Calculated properties

1. Sr<sub>2</sub>CdO<sub>3</sub> [Immm, orthorhombic], lattice parameters set to Ca<sub>2</sub>CdO<sub>3</sub> values: HSE06 calculated minimum direct band gap 4.431 eV
2. cubic cesium cadmium chloride: WC calculated minimum direct band gap 2.270 eV; vs measured: CsCdCl3 (P63/mmc): optical gap = 4.75 eV (optical absorption)
3. ZnGeO3 [R32]: r2SCAN calculated minimum direct band gap 2.587 eV
4. MgZnO2 [P-6m2], +2% biaxial strain in the (10-10) plane: DD-RSH-CAM calculated minimum direct band gap 5.253 eV; vs measured: MgZnO2 (alloy, P63mc): band gap = 4.5 eV (film)